How well do first-principles methods describe Zn3In2S6 (P3m1)?

Lattice constant a: calculated: r2SCAN+D4 3.862 Å; r2SCAN+D3 3.856 Å; r2SCAN+D3(BJ) 3.855 Å; HSE06+D3 3.847 Å; HSE06 3.896 Å; revTPSS 3.883 Å; vdW-DF3-opt2 3.872 Å; PBE0 3.893 Å; PBE 3.912 Å; revPBE 3.947 Å; r2SCAN 3.876 Å; PBEsol 3.848 Å; LDA 3.805 Å; HSEsol 3.853 Å | experiment: 3.87 Å (X-ray diffraction)
Lattice constant c: calculated: r2SCAN0 18.12 Å; LDA 17.92 Å; BLYP 19 Å; HSE06 18.2 Å; PBEsol 18.1 Å; r2SCAN+D3 18.13 Å; HSEsol 17.99 Å; PBE 18.46 Å; PBE0 18.2 Å; optB86b-vdW 18.29 Å; r2SCAN 18.25 Å; MS2 18.24 Å; r2SCAN+D4 18.16 Å; AM05 18.18 Å | experiment: 18.9 Å (diffraction)
Volume: calculated: vdW-DF-cx 21.3 Å³/atom; PBEsol+D4 20.67 Å³/atom; HSE06 21.76 Å³/atom; r2SCAN+D3(BJ) 21.22 Å³/atom; LDA 20.42 Å³/atom; r2SCAN0 21.44 Å³/atom; MS2 21.44 Å³/atom; PBE 22.25 Å³/atom; HSEsol 21.03 Å³/atom; PBE0 21.72 Å³/atom; PBEsol 21.1 Å³/atom; PET-OMat-S+D3(BJ) (machine-learned potential) 21.42 Å³/atom; r2SCAN 21.59 Å³/atom; rev-vdW-DF2 21.73 Å³/atom | experiment: 22.29 Å³/atom (diffraction)
Band gap: calculated: HSE06 0.77 eV; HISS, on the r2SCAN+rVV10 structure 1.06 eV; PBEsol 0.11 eV; DD-RSH-CAM with spin-orbit coupling 1.10 eV; PBE 0.00 eV; PBE0 1.39 eV; an optimally tuned hybrid with spin-orbit coupling 1.08 eV; LDA 0.18 eV; HSE06+D3 1.04 eV; PBEsol-1/2, on the r2SCAN+rVV10 structure 0.40 eV; r2SCAN0 1.63 eV; BLYP 0.00 eV; vdW-DF3-opt2 0.00 eV; r2SCAN 0.25 eV | experiment: 2.74 eV (optical gap, extrapolated as for an indirect gap, at room temperature, by diffuse reflectance, on a powder); 2.8 eV (optical absorption)